Computed values

crystal; symmetry; system; theory; remark; result; measured
PbRuAs2; R3m; at p = 4 GPa; PBEsol; -; "lattice parameter a 4.024 Å; lattice constant c 20.21 Å; theoretical density 8.055 g/cm³; average nearest-neighbor distance 2.424 Å"; -
FeCo2Ni; P4/mmm; -; PBEsol; -; "lattice parameter a 3.473 Å; lattice constant c 3.503 Å; theoretical density 9.134 g/cm³; average nearest-neighbor distance 2.456 Å; d_min(Co–first shell) 2.456 Å; distance from Co to its farthest first-shell neighbor 2.466 Å"; -
TaFe2; Fd-3m; on the lattice of ZrFe2; revPBE; -; "mean density of states in a window of roughly ±0.2 eV centred on EF 1.362 states/eV per atom; near-EF spin polarization -7.22 %; maximum spin magnetic moment on a single atom 1.996 Bohr magnetons"; -
SnSiO4; Pmma; on the lattice of GeSiO4; PBE; -; electron effective mass m* 0.61 m_0; -
wurtzite SiGe; P63mc; -; PBEsol; -; energy relative to the P3m1 phase 12.15 meV atom⁻¹; -
AlBN2; R3m; -1% biaxial strain in the (0001) plane; PET-OMat-S (machine-learned potential); without LO-TO splitting; ω_max(Γ) 1003 cm⁻¹; -
RbVWO6; Ima2; -; PBE+U; -; maximum spin magnetic moment on a single atom 0.000 Bohr magnetons; -
Ga3As2Sb; Imm2; -; HSE06@PBE; -; calculated band gap 0.75 eV; -
wurtzite CuI; P63mc; uniaxial strain ∥ [0001]: +2%; LDA; -; mean atomic volume 25.5 Å3/atom; unstrained CuI (P63mc): volume 28.51 Å³/atom (diffraction)
MgHfH3; Cmcm; -; PW91; doubtful: it includes the strain energy of another functional's geometry; enthalpy of formation -0.25 eV per atom; -
H2ZnO2; -; sheet, biaxial strain ε∥ = +0.5%; r2SCAN; without LO-TO splitting; ω_max(Γ) 3865 cm⁻¹; -
Si2GeO6; C2; -; PBE; -; mean atomic volume 13.7 Å3/atom; -